HSE06 hybrid DFT gives bismuth orthoborate (space group R-3c, rhombohedral) a magnetic moment of 0.00 μ_B/atom.
the Bethe-Salpeter equation (on r2SCAN's bands) gives Li6NBr3 (space group Fm-3m, cubic) a lowest singlet exciton binding energy from the Bethe–Salpeter equation of 0.475 eV, an energy offset ΔE of the lowest optically bright exciton from the lowest singlet state of 0.000 meV and a total oscillator strength of the lowest bright exciton of 1.65 per nm³.
r2SCAN meta-GGA gives Cs6TlPb8 intermetallic (space group R-3, rhombohedral) a heat of formation of -0.31 eV/atom.
In the lab, MgF2 (P42/mnm) shows a cohesive energy of 5.08 eV per atom. In the lab, MgF2 (sellaite, rutile type, P42/mnm) shows a density of 3.177 g/cm³ (291 K, X-ray diffraction). r2SCAN meta-GGA gives magnesium difluoride (space group I4/m, tetragonal) a D_calc of 2.57 g/cm³, a ΔE vs. competing phases of 66 meV/atom and an E_coh per atom of 4.93 eV/atom.
r2SCAN+rVV10 gives copper tungsten selenide (space group P-42m, tetragonal) a D_calc of 6.22 g/cm³ and an E_coh per atom of 4.28 eV/atom.
r2SCAN meta-GGA gives the strontium antimonide SrSb (space group P63/mmc, hexagonal) (gap: own, wavelength: 589, thickness: 500) a calculated optical absorption edge minus bandgap of 0.35 eV, a calculated Kane energy parameter of the lowest vertical band-to-band transition of 1.19 eV, a difference in optical absorption threshold between polarizations of 0.40 eV, an absorption coefficient at 589 nm of 30.01 per μm, a theoretical maximum solar cell efficiency for a film 500 nm thick of 0.7 % and an index of refraction at 589 nm of 2.65.
r2SCAN meta-GGA predicts that Rb2PbGeBr6 (space group Pc) has a high-frequency relative permittivity of 3.82, a lowest zone-centre optical mode frequency of 20 cm^-1 and a highest Γ-point phonon frequency including LO–TO splitting of 217 cm^-1.
DFT (PBEsol) gives cubic SrWO3 a D_calc of 8.52 g/cm³ and a density of states at the Fermi energy of 0.31 per eV per atom.
r2SCAN meta-GGA predicts that SmMnSbO (space group P4/nmm, tetragonal) (remark: 4f moments left out) has a magnetic moment of 0.00 μ_B/atom.
r2SCAN meta-GGA gives GaGeSiAs (space group R3m, rhombohedral) a magnetic moment of 0.00 μ_B/atom.
HSE06 hybrid DFT predicts that RbKCeTeO6 (space group F-43m) has a calculated minimum direct band gap of 3.47 eV.
r2SCAN+rVV10 gives rubidium metazirconate (space group Cmcm, orthorhombic) an electron band mass of 0.47 m_e.
r2SCAN, of the electrons alone, at long wavelengths gives Sb2Se2ICl (space group Pmn21) a refractive index anisotropy (Δn) of 0.725 and an index of refraction of 2.907.
HSE06 hybrid DFT predicts that Cs2BrClF8 (space group Immm, orthorhombic) has a calculated minimum direct band gap of 5.21 eV.
r2SCAN, from the optical spectrum gives LiLaSn2 intermetallic (space group Cmcm, orthorhombic) a Drude plasma frequency of 3.26 eV.
r2SCAN+rVV10 predicts that SrAg2Sn2 intermetallic (space group I4/mmm, tetragonal) has a D_calc of 7.13 g/cm³, a ΔE vs. competing phases of -9 meV/atom, an E_coh per atom of 3.44 eV/atom and a density of states at the Fermi energy of 0.31 per eV per atom.
r2SCAN meta-GGA gives VSiAs (space group I4/mmm, tetragonal) a volume of 14.5 A^3/atom.
r2SCAN+rVV10 predicts that the sodium copper antimonide Na2CuSb (space group Cmcm, orthorhombic) has a volume of 23.9 A^3/atom.
HSE06 hybrid DFT gives Hf(BO3)F (space group Pmma, orthorhombic) a calculated VBM–CBM gap of 5.86 eV.
a calculation of effective masses (r2SCAN on HSE06's structure, without spin-orbit coupling) gives chalcopyrite cadmium silicon diarsenide a ⟨mh*⟩ of 0.30 m_e, an electron density-of-states effective mass of 0.08 m_e, an electron effective mass in the lightest direction of 0.08 m_e, an effective electron mass mn* in the direction of largest mass of 0.09 m_e, an energy of the next band above the CBM at the same k-point, relative to the CBM of 0.38 eV and a hole density-of-states effective mass of 0.32 m_e.
an independent-particle absorption spectrum (r2SCAN+D3, shifted to HSE06's gap) predicts that 2H-LiNbS2 has an IPA optical dielectric constant of 11.17, a difference in optical absorption threshold between polarizations of 0.25 eV and a calculated optical absorption edge minus bandgap of 0.88 eV.
r2SCAN with spin-orbit coupling predicts that Ba4SbTe2F7 (space group R3m, rhombohedral) has a r²SCAN spin-splitting energy ΔE at the VBM of 122 meV, a CBM spin splitting (r2SCAN) of 43 meV, a Rashba parameter at the conduction band minimum (r2SCAN) of 0.93 eV Å, a uniaxial spin fraction at the CB edge (r2SCAN) of 50 % and an overall single-axis fraction of the CBM spin texture (r2SCAN) of 50 %.
r2SCAN meta-GGA gives ScCo2Zn3 (space group P6/mmm) (no spin) a D_calc of 7.09 g/cm³, an E_coh per atom of 3.05 eV/atom and a density of states at the Fermi energy of 1.353 per eV per atom.
r2SCAN meta-GGA gives BaCd intermetallic (space group Pm-3m, cubic) a width of the photon-energy interval showing hyperbolic behaviour of 0.00 eV, a CIE 1976 a,b chroma of 8, a lightness L* of 81, a colour coordinate a* of -8, a colour coordinate b* of -2 and a lowest principal plasma energy of 4.60 eV.
r2SCAN+D4 predicts that trifluoroamine oxide (space group Pnma, orthorhombic) has a magnetic moment of 0.00 μ_B/atom.
DFT (PBE) gives CaYRh4 intermetallic (space group F-43m, cubic) a magnetic moment of 0.00 μ_B/atom.
As measured, BaAgSb (P63/mmc) has a volume of 30.99 Å³/atom (diffraction). r2SCAN+rVV10 predicts that the barium silver antimonide BaAgSb (space group P63/mmc, hexagonal) has a volume of 31.2 A^3/atom.
the Bethe-Salpeter equation (on r2SCAN's bands) gives HgV2O6 (space group C2/m) a lowest singlet exciton binding energy from the Bethe–Salpeter equation of 0.441 eV, an energy offset ΔE of the lowest optically bright exciton from the lowest singlet state of 100 meV, a total oscillator strength of the lowest bright exciton of 0.27 per nm³ and a ΔEST of 227.8 meV.
r2SCAN+rVV10 predicts that RhBr3 (space group C2/m) has an electron density-of-states effective mass of 2.35 m_e, an electron effective mass in the lightest direction of 0.78 m_e, an effective electron mass mn* in the direction of largest mass of 3.11 m_e, an energy of the next band above the CBM at the same k-point, relative to the CBM of 0.26 eV, a hole density-of-states effective mass of 2.26 m_e and a mh* along the lightest direction of 1.45 m_e.
r2SCAN meta-GGA gives hexagonal trisodium antimonide (space group P63/mmc, hexagonal) a static dielectric constant ε0 of 12.6.
LDA against the same mixture gives Li2TmTl5 intermetallic (space group P4/mmm, tetragonal) (compare: mixture) a LDA decomposition energy (compound minus competing-phase mixture) of 12 meV/atom.
r2SCAN meta-GGA predicts that the lithium strontium oxide Li2Sr5O5 (space group R3m, rhombohedral) has a volume of 17.4 A^3/atom.